Simulation summary

Task: estimate the GGA-PBE result for ordered Ge0.75Si0.25 (P3m1).
Answer: mean atomic volume 22.8 Å3/atom

Q: What does GGA-PBE give for HfTaFe4 (P63mc)?
A: The mean atomic volume is 13.7 Å3/atom.

Task: estimate the r²SCAN result for WC-type niobium nitride (uniaxially strained by +1% along [1-100]).
Answer: mean atomic volume 11.1 Å3/atom
Measurements on unstrained NbN (P-6m2) find a volume of 10.44 Å³/atom (diffraction).

Task: estimate the GGA-PBEsol result for ordered In0.5Al0.5P0.25As0.75 (Pmm2).
Answer: formation energy per atom -0.32 eV per atom